Computed values

| compound | symmetry | method | remark | result | experimental value |
|---|---|---|---|---|---|
| rhombohedral Pb2ScNaO6 | R3 | DFT (PBEsol) | - | Voigt–Reuss–Hill shear modulus 49.79 GPa; Young's modulus (Voigt–Reuss–Hill average) 129.8 GPa; C11 190.8 GPa; C12 94.18 GPa; C13 69.83 GPa | - |
| monoclinic Os2Ca2Ge2C | C2/m | PET-OMat-S (machine-learned potential) | - | Voigt–Reuss–Hill shear modulus 50.98 GPa; Young's modulus (Voigt–Reuss–Hill average) 128.8 GPa; ν_H 0.264; aggregate compressional wave velocity V_P 4.470 km/s; transverse sound velocity v_t of the polycrystalline aggregate 2.533 km/s; elastic Debye temperature θ_D 317.4 K | - |
| CsYTe2 | R3m | DFT (PBEsol) | - | Voigt–Reuss–Hill shear modulus 16.26 GPa; Young's modulus (Voigt–Reuss–Hill average) 41.14 GPa; C11 47.08 GPa; C12 18.45 GPa; C13 18.37 GPa | - |
| monoclinic Ni7CoTi4 | P2/m | PET-OMat-S (machine-learned potential) | - | Voigt–Reuss–Hill shear modulus 90.39 GPa; Young's modulus (Voigt–Reuss–Hill average) 233.4 GPa; max. Γ phonon freq. (computed cell) 408.0 cm^-1; ν_H 0.291; aggregate compressional wave velocity V_P 6.455 km/s; transverse sound velocity v_t of the polycrystalline aggregate 3.504 km/s | - |
| monoclinic ordered Zr0.5Ti0.5O2Br2 | C2 | MACE-MPA-0+D3(BJ) (machine-learned potential) | - | Voigt–Reuss–Hill shear modulus 11.01 GPa; Young's modulus (Voigt–Reuss–Hill average) 28.77 GPa; ν_H 0.307 | - |
| BeZn7S5Se3 | P3m1 | PET-OMat-S+D3(BJ) (machine-learned potential) | - | Voigt–Reuss–Hill shear modulus 33.13 GPa; Young's modulus (Voigt–Reuss–Hill average) 86.20 GPa; C11 117.6 GPa; C12 53.29 GPa; C13 42.15 GPa; C33 140.3 GPa | - |
| trigonal ordered Mg0.125Cd0.25Zn0.625O | P3m1 | DFT (PBEsol) | - | Voigt–Reuss–Hill shear modulus 32.57 GPa; Young's modulus (Voigt–Reuss–Hill average) 90.00 GPa; C11 168.7 GPa; C12 102.0 GPa; C13 98.69 GPa | - |
| rock-salt NaF | Fm-3m | DFT (PBEsol) | - | Voigt–Reuss–Hill shear modulus 31.49 GPa; Young's modulus (Voigt–Reuss–Hill average) 77.74 GPa; C11 102.8 GPa; C12 21.77 GPa; C44 26.59 GPa | shear modulus = 30.7 GPa, Young's modulus = 76 GPa, C11 = 97.1 GPa (single crystal), C12 = 21.05 GPa (300 K, ultrasonic pulse-echo), C44 = 28.1 GPa (rocksalt) |
| tetragonal NiMoTi | I4mm | SevenNet-0 (machine-learned potential) | - | Voigt–Reuss–Hill shear modulus 12.47 GPa; Young's modulus (Voigt–Reuss–Hill average) 36.50 GPa; C11 173.6 GPa; C12 155.6 GPa; C13 177.5 GPa; C33 234.1 GPa | - |
| ScInN2 | Pmmn | PET-OMat-S (machine-learned potential) | - | Voigt–Reuss–Hill shear modulus 100.9 GPa; Young's modulus (Voigt–Reuss–Hill average) 254.4 GPa; ν_H 0.261; aggregate compressional wave velocity V_P 7.009 km/s; transverse sound velocity v_t of the polycrystalline aggregate 3.986 km/s; elastic Debye temperature θ_D 571.8 K | - |
| Rb4TeSeS4 | Cm | DFT (PBEsol) | - | Voigt–Reuss–Hill shear modulus 10.97 GPa; Young's modulus (Voigt–Reuss–Hill average) 27.32 GPa; ν_H 0.245; aggregate compressional wave velocity V_P 2.956 km/s; transverse sound velocity v_t of the polycrystalline aggregate 1.717 km/s | - |
| monoclinic Ga3Cd3Sb3SeS2 | Cm | DFT (PBEsol) | doubtful: it relaxed to a cell whose proportions differ from the given one's by over 8% | Voigt–Reuss–Hill shear modulus 24.12 GPa; Young's modulus (Voigt–Reuss–Hill average) 62.91 GPa; max. Γ phonon freq. (computed cell) 299.7 cm^-1; mixing enthalpy with respect to R3m CdGaSbSe and R3m CdGaSbS -0.287 meV per atom; ν_H 0.304; aggregate compressional wave velocity V_P 3.995 km/s | - |
| tetragonal ordered Sn0.8Ge0.2Se | I4 | DFT (PBEsol) | - | Voigt–Reuss–Hill shear modulus 24.04 GPa; Young's modulus (Voigt–Reuss–Hill average) 62.21 GPa; C11 127.6 GPa; C12 26.24 GPa; C13 7.61 GPa; C33 117.2 GPa | - |
| cubic Sc3LuN4 | P-43m | PET-MAD-S 1.6+D3(BJ) (machine-learned potential) | - | Voigt–Reuss–Hill shear modulus 43.69 GPa; Young's modulus (Voigt–Reuss–Hill average) 118.4 GPa; C11 165.3 GPa; C12 122.1 GPa; C44 69.79 GPa; ν_H 0.355 | - |
| tetragonal Cu2Sr2SSeF2 | P4mm | DFT (PBEsol) | - | Voigt–Reuss–Hill shear modulus 34.98 GPa; Young's modulus (Voigt–Reuss–Hill average) 90.20 GPa; C11 139.1 GPa; C12 32.79 GPa; C13 51.88 GPa | - |
| orthorhombic PbZnCdO4 | Imma | DFT (PBEsol) | - | Voigt–Reuss–Hill shear modulus 46.15 GPa; Young's modulus (Voigt–Reuss–Hill average) 123.8 GPa; ν_H 0.341; aggregate compressional wave velocity V_P 4.908 km/s; transverse sound velocity v_t of the polycrystalline aggregate 2.412 km/s; elastic Debye temperature θ_D 339.3 K | - |
| rhombohedral Sn2PbSrO6 | R3 | MACE-MPA-0 (machine-learned potential) | - | Voigt–Reuss–Hill shear modulus 37.71 GPa; Young's modulus (Voigt–Reuss–Hill average) 99.56 GPa; max. Γ phonon freq. (computed cell) 558.0 cm^-1; ν_H 0.320; aggregate compressional wave velocity V_P 4.634 km/s; transverse sound velocity v_t of the polycrystalline aggregate 2.384 km/s | - |
| rhombohedral Ga2Na5 | R-3m | SevenNet-0 (machine-learned potential) | - | Voigt–Reuss–Hill shear modulus 5.19 GPa; Young's modulus (Voigt–Reuss–Hill average) 14.01 GPa; C11 27.25 GPa; C12 12.51 GPa; C13 8.25 GPa; C33 26.96 GPa | - |
| monoclinic Rb3Cs3H3Br2Cl | Cm | PET-MAD-S 1.6 (machine-learned potential) | - | Voigt–Reuss–Hill shear modulus 6.92 GPa; Young's modulus (Voigt–Reuss–Hill average) 17.13 GPa; max. Γ phonon freq. (computed cell) 547.9 cm^-1; mixing enthalpy with respect to R3m CsRbHCl and R3m CsRbHBr 1.468 meV per atom; ν_H 0.238; aggregate compressional wave velocity V_P 2.490 km/s | - |
| cubic NiCoSrBaO6 | F-43m | PET-OMat-S (machine-learned potential) | - | Voigt–Reuss–Hill shear modulus 52.16 GPa; Young's modulus (Voigt–Reuss–Hill average) 137.4 GPa; C11 173.8 GPa; C12 100.7 GPa; C44 66.23 GPa; ν_H 0.317 | - |
| hexagonal AgLaAs | P-6m2 | SevenNet-0 (machine-learned potential) | - | Voigt–Reuss–Hill shear modulus 17.82 GPa; Young's modulus (Voigt–Reuss–Hill average) 49.51 GPa; ν_H 0.389; aggregate compressional wave velocity V_P 3.663 km/s; transverse sound velocity v_t of the polycrystalline aggregate 1.560 km/s; elastic Debye temperature θ_D 181.2 K | - |
| tetragonal SnAu8 | I4/mmm | PET-OMat-S (machine-learned potential) | - | Voigt–Reuss–Hill shear modulus 6.19 GPa; Young's modulus (Voigt–Reuss–Hill average) 18.23 GPa; C11 133.2 GPa; C12 107.8 GPa; C13 110.0 GPa; C33 124.2 GPa | - |
| Ga4PAs2Sb | Pmm2 | GFN1-xTB (tight binding) | - | Voigt–Reuss–Hill shear modulus 29.74 GPa; Young's modulus (Voigt–Reuss–Hill average) 76.46 GPa; ν_H 0.286; Vickers hardness (empirical model) 4.490 GPa; aggregate compressional wave velocity V_P 4.508 km/s; transverse sound velocity v_t of the polycrystalline aggregate 2.469 km/s | - |
| rhombohedral Zn3HgCd3S7 | R3m | PET-MAD-S 1.6 (machine-learned potential) | - | Voigt–Reuss–Hill shear modulus 20.32 GPa; Young's modulus (Voigt–Reuss–Hill average) 55.07 GPa; C11 91.87 GPa; C12 46.81 GPa; C13 44.19 GPa; C33 117.8 GPa | - |